DFT results

DFT (PBEsol) run on CaCdCl₄, 2D sheet finished: conduction band minimum below the vacuum level = 3.87 eV
DFT (PBEsol) run on monoclinic SiO₂ in C2/c, biaxial ε∥ = -1.5%, (001) plane finished: calculated Eg (direct) = 6.144 eV [experiment: unstrained SiO2 (P42/mnm): optical gap 8.75 eV (single crystal, 290 K, optical absorption threshold)]
CHGNet 0.3.0+D3(BJ) (machine-learned potential) run on tetragonal Hf₂ZrTiO₈ in I4̄, biaxial ε∥ = +2.4%, (100) plane finished: average volume per atom = 11.3 Å^3/atom
MACE-MPA-0 (machine-learned potential) run on monoclinic Hf₃CrN₄ in C2/m finished: softest optical mode frequency at q = 0 (negative if unstable) = 94.95 1/cm
MACE-MPA-0 (machine-learned potential) run on trigonal Cd₄SSe₂Te in P3m1 finished: average volume per atom = 30.8 Å^3/atom
MACE-MPA-0 (machine-learned potential) run on AlV in P-6m2, +1.5% biaxial strain in the (0001) plane finished: average volume per atom = 15.0 Å^3/atom
PET-OMat-S (machine-learned potential) run on monoclinic Ta₂NbCN₂ in Pm finished: average volume per atom = 11.8 Å^3/atom
SevenNet-l3i5 (machine-learned potential) run on tetragonal Ru₂CoSn in P4/mmm finished: average volume per atom = 14.8 Å^3/atom
DFT (r2SCAN) run on Cu2AuIn2 in P3m1, +1% biaxial strain in the (10-10) plane finished: DOS near EF (about ±0.2 eV) = 0.241 states/eV per atom
HSE06@PBE run on Bi3SbTe6, sheet, +0.5% uniaxial strain along a shortest lattice vector finished: conduction band minimum below the vacuum level = 4.30 eV
RPBE run on face-centered cubic Ir, at a pressure of 3 GPa finished: DOS near EF (about ±0.2 eV) = 0.975 states/eV per atom, mean Fermi velocity ⟨vF⟩ = 7.508 10⁵ m/s, polarization-averaged intraband plasma energy = 10.37 eV, direction-averaged ρλ = 3.745 10⁻¹⁶ Ω m² [experiment: Ir (Fm-3m): product of resistivity and mean free path 3.8 10⁻¹⁶ Ω m² (film, 295 K, by Fuchs' model, Fuchs-Sondheimer fit of resistivity against thickness)]
DFT (PBEsol) run on trigonal CoRu₂ in P3̄m1, cell parameters taken from CoAl₂ finished: mean NN distance = 2.550 Å, ⟨d⟩ from the Ru site to its 3 NNs = 2.550 Å
PET-OMAD-S (machine-learned potential) run on soda niter (NaNO₃), biaxial ε∥ = -2.4%, (0001) plane finished: strain energy = 2.980 meV atom⁻¹, mean in-plane stress σ∥ (positive = tensile) = -1.596 GPa
PET-OMat-S (machine-learned potential) run on Pt2Ni2GeSi3 in Pm finished: softest optical mode frequency at q = 0 (negative if unstable) = 66.29 1/cm
RPBE run on hexagonal WVS₂Se₂ in P6̄m2 finished: net magnetization = 0.14 μ_B/atom
DFT (r2SCAN) run on orthorhombic Ba₂SrTi₃O₉ in Cmmm, at a pressure of 5 GPa (remark: doubtful) finished: hole effective mass mh* harmonically averaged over directions = 1.160 m0
PET-OMAD-S (machine-learned potential) run on tetragonal AgIn₂Sn₂ in I4/mmm finished: formation energy per atom = 0.00 eV atom⁻¹
r2SCAN+rVV10 run on rhombohedral CrCl₃, uniaxial strain ∥ [112̄0]: -0.75% finished: average volume per atom = 22.0 Å^3/atom [experiment: unstrained CrCl3 (P3212): volume 22.60 Å³/atom (diffraction)]
Stillinger-Weber (force field) run on trigonal ordered CdS₀.₈₇₅Se₀.₁₂₅ in P3m1, uniaxial strain ∥ [11̄00]: +4.5% finished: strain energy = 15.39 meV atom⁻¹, σ_uniaxial (tensile > 0) = 4.330 GPa
WC run on monoclinic GaAlO₃ in Cm finished: calculated Eg (direct) = 3.276 eV [experiment: GaAlO3 (alloy, R-3c): band gap 6.45 eV (film, XPS energy-loss onset)]
DFT (r2SCAN) run on monoclinic La₈Co₄O₁₇ in C2 finished: net magnetization = 0.34 μ_B/atom
DFT (PBEsol) run on trigonal GaAl₅N₃As₃ in P3m1 finished: calculated energy gap = 0.00 eV
MACE-MPA-0 (machine-learned potential) run on tetragonal Fe₅Co₃Pt₂ in P4/mmm finished: softest optical mode frequency at q = 0 (negative if unstable) = 60.25 1/cm
DFT (PBE) run on trigonal AsAl₃B₂N₆ in P3m1 finished: average volume per atom = 9.6 Å^3/atom
optB88-vdW run on PbSnO2, sheet, +2% uniaxial strain in its plane, at right angles to a shortest lattice vector finished: conduction band minimum below the vacuum level = 2.54 eV
revPBE run on Ti3MoCo8 in R3m (remark: doubtful: it includes the strain energy of another functional's geometry) finished: formation energy per atom = -0.15 eV atom⁻¹
optB88-vdW run on monoclinic Sc₂GaAlO₆ in Cm (remark: doubtful: it includes the strain energy of another functional's geometry) finished: formation energy per atom = -3.23 eV atom⁻¹
DFT (PBEsol) run on tetragonal ordered Cd₀.₅Zn₀.₅S in P4̄m2, cell parameters taken from CdZnSe₂ finished: C33 = 59.31 GPa, C44 = 31.68 GPa, ν_VRH = 0.214, polycrystalline P-wave velocity = 4.106 km s⁻¹, transverse elastic wave velocity in the polycrystal = 2.477 km s⁻¹, ΘD (elastic) = 278.7 K
PBE+D3(BJ) run on trigonal ordered In₀.₂₅Ga₀.₇₅Se in P3m1, biaxial ε∥ = -2%, (0001) plane finished: hole effective mass mh* harmonically averaged over directions = 0.248 m0, strain energy = 6.964 meV atom⁻¹, mean in-plane stress σ∥ (positive = tensile) = -2.185 GPa
DFT (PBEsol) run on rhombohedral Y₂AlInN₄ in R3m finished: softest optical mode frequency at q = 0 (negative if unstable) = 90.21 1/cm
PBE+U run on GeC2O6 in C222 (remark: doubtful) finished: hole effective mass mh* harmonically averaged over directions = 2.198 m0
PET-OMat-S+D3(BJ) (machine-learned potential) run on trigonal HfSSe in P3m1 (remark: without LO-TO splitting) finished: maximum zone-center phonon frequency (no LO-TO splitting) = 305 1/cm